Task: estimate the DFT (r2SCAN) result for Ru$_4$GeSi$_3$ (R3) (-1.5% biaxial strain in the (0001) plane).
Answer: volume 13.1 Å³ per atom

Task: estimate the DFT (PBE) result for CoNiSi$_4$ (C2/m) (-4.5% biaxial strain in the (010) plane).
Answer: volume 12.3 Å³ per atom

Q: What does DFT (PBEsol) give for silver subfluoride (Ag2F) (P-3m1)?
A: The volume is 14.3 Å³ per atom.
Experimentally, it has a volume of 14.56 Å³/atom (diffraction).

Q: What does PBE+D4 give for indium (I4/mmm)?
A: The volume is 26.1 Å³ per atom.
In the lab, it shows a volume of 26.02 Å³/atom (diffraction).

Q: What does DFT (r2SCAN) give for ScCu2InO4 (C2/m) (+1% biaxial strain in the (010) plane)?
A: The volume is 13.5 Å³ per atom.

Task: estimate the DFT (PBE) result for TaNbN$_2$ (P$\bar{6}$m2).
Answer: volume 11.0 Å³ per atom

Task: estimate the PET-OMat-S (machine-learned potential) result for half-Heusler YNiBi.
Answer: volume 22.8 Å³ per atom

Task: estimate the rev-vdW-DF2 result for Nb$_2$Mo$_2$Se$_3$Te$_5$ (P3m1).
Answer: volume 24.1 Å³ per atom